Compound & Space group & System & Method & Remark & Result & experiment \\
\hline
rhombohedral ordered InGa$_{0.5}$Al$_{0.5}$O$_3$ & R3, No. 146 & - & PBEsol & - & K$_{0}$ 195 GPa & - \\
CsF & - & two-dimensional crystal, in the unit cell of TlF & PBEsol & doubtful & harmonic mean of the directional hole effective masses 3.348 mₑ & - \\
Ruddlesden–Popper Ta$_{2}$SrLi$_{2}$O$_{7}$ & I4/mmm & +3% uniaxial deformation along [001] & PBE & - & harmonic mean of the directional hole effective masses 1.702 mₑ; energy relative to the unstrained structure 2.559 meV per atom; longitudinal stress in uniaxial tension (+) or compression (−) 2.575 GPa & - \\
BN & - & two-dimensional crystal & MS2 & - & calculated energy gap 4.91 eV & - \\
InGa3N4 & Cm & -1% biaxial strain in the (100) plane & PBE & - & CBM effective mass 0.11 mₑ & - \\
D022 Al$_{3}$Ta & - & - & r2SCAN & - & lowest q = 0 optical phonon frequency ν$_{opt}$ (minus sign if imaginary) 164.3 cm-1 & - \\
elpasolite (AlNaK$_{2}$F$_{6}$) & - & +2% (111) biaxial strain, out-of-plane dimension fixed & PBE & - & CBM effective mass 0.54 mₑ & - \\
trigonal In$_{6}$SbAs$_{2}$P$_{3}$ & P31m & - & r2SCAN & without LO-TO splitting & highest optical phonon frequency at Γ 310 cm-1 & - \\
rhombohedral Au$_{2}$SbCl & R3m & - & PBEsol & - & mean density of states in a window of roughly ±0.2 eV centred on E$_{F}$ 0.265 states/eV per atom; average v$_{F}$ 6.756 10⁵ m/s & - \\
LaLuGa2S6 & P4/mmm & - & SevenNet-l3i5 (machine-learned potential) & without LO-TO splitting & highest optical phonon frequency at Γ 378 cm-1 & - \\
GaSn3 & Fm-3m & - & CHGNet 0.3.0 (machine-learned potential) & - & V/N 25.6 Å^3/atom & - \\
GeSi7 & P-43m & -2.25% biaxial strain in the (001) plane & LDA & - & energy relative to the unstrained structure 10.96 meV per atom; average in-plane stress (tensile positive) -4.029 GPa & - \\
tetragonal TiZrPb$_{2}$O$_{6}$ & I4mm & under biaxial strain of -2% in the (100) plane & PBEsol & - & energy relative to the unstrained structure 8.139 meV per atom; average in-plane stress (tensile positive) -4.805 GPa & - \\
tetragonal ZnCd$_{2}$Te$_{3}$ & I$\bar{4}$m2 & under biaxial strain of -2% in the (001) plane & PW91 & - & V/N 34.0 Å^3/atom & - \\
monoclinic Al$_{6}$Cu$_{2}$Ag & P2/m & - & PET-OMAD-S (machine-learned potential) & - & formation energy per atom 0.05 eV per atom & - \\
cubic perovskite SnCaO$_{3}$ & - & - & LDA & - & calculated min. direct gap 2.247 eV & - \\
cubic NiZrGe & F$\bar{4}$3m & in the unit cell of TiNiGe & PBE & - & K$_{0}$ 225 GPa & - \\
hexagonal InPd$_{2}$La & P6$_{3}$/mmc & at 8 GPa & MS2 & doubtful: the average over energy may be far from the value at the Fermi level itself, and can even change the other way & mean density of states in a window of roughly ±0.2 eV centred on E$_{F}$ 0.494 states/eV per atom & - \\
tetragonal Ti$_{2}$LaLiO$_{6}$ & I$\bar{4}$2m & at 6 GPa & r2SCAN & - & a-axis lattice constant 5.327 Å; lattice parameter c 7.713 Å; crystallographic density D$_{x}$ 5.123 g/cm^3; avg. NN distance r$_{NN}$ 2.027 Å; shortest center-to-vertex distance in the La coordination polyhedron 2.465 Å; d$_{max}$ from La to its first coordination shell 2.663 Å & - \\
rhombohedral VInO$_{3}$ & R32 & - & PBE & - & V/N 11.7 Å^3/atom & - \\
ZrTaC2 & R-3m & - & PBE & - & mean density of states in a window of roughly ±0.4 eV centred on E$_{F}$ 0.283 states/eV per atom & - \\
orthorhombic ZnMg$_{3}$S$_{3}$Se & Pmm2 & under biaxial strain of -3% in the (001) plane & WC & doubtful & harmonic mean of the directional hole effective masses 0.798 mₑ & - \\
monoclinic SiSe$_{2}$ & P2$_{1}$/c & - & HSE06 & - & calculated energy gap 2.95 eV & SiSe2 (phase not stated): band gap 2.4 eV \\
MgSnN2 & P-4m2 & - & PBE & without LO-TO splitting & highest optical phonon frequency at Γ 575 cm-1 & - \\
monoclinic TiZrHf$_{2}$N$_{4}$ & Cm & under biaxial strain of +3% in the (001) plane & rSCAN & - & mean density of states in a window of roughly ±0.2 eV centred on E$_{F}$ 0.360 states/eV per atom & - \\
MgNi2P & Pnma & -0.5% uniaxial strain along [001] & PBEsol & - & a-axis lattice constant 6.396 Å; cell length b 6.285 Å; lattice parameter c 4.946 Å; crystallographic density D$_{x}$ 5.769 g/cm^3; avg. NN distance r$_{NN}$ 2.318 Å; shortest center-to-vertex distance in the Ni coordination polyhedron 2.226 Å & MgNi2P (Pnma): a = 6.477, b = 6.364, c = 5.001 Å (Guinier X-ray powder diffraction, on the paper's own axes) \\
FeCoPt3Ni3 & P-4m2 & - & SevenNet-l3i5 (machine-learned potential) & - & K$_{0}$ 264 GPa & - \\
norsethite MgBaC$_{2}$O$_{6}$ & R$\bar{3}$c & - & LDA & - & V/N 11.6 Å^3/atom & MgBaC2O6 (R32): volume 12.21 Å³/atom (diffraction) \\
rock-salt SnP & Fm-3m & +3% uniaxial strain along [001] & PBE & - & calculated energy gap 0.00 eV & - \\
orthorhombic ordered Hf$_{0.25}$Zr$_{0.75}$O$_{2}$ & Amm2 & under uniaxial strain of +2.25% in the [010] direction, other dimensions fixed & PBE & doubtful & harmonic mean of the directional hole effective masses 1.472 mₑ & - \\
hexagonal Ba$_{2}$H$_{3}$NO$_{6}$ & P$\bar{6}$2m & -1% uniaxial deformation along [0001] & PBE+D4 & - & CBM effective mass 3.80 mₑ & - \\
Zr2SnPtSe8 & - & sheet & PBE & - & IP 5.69 eV & - \\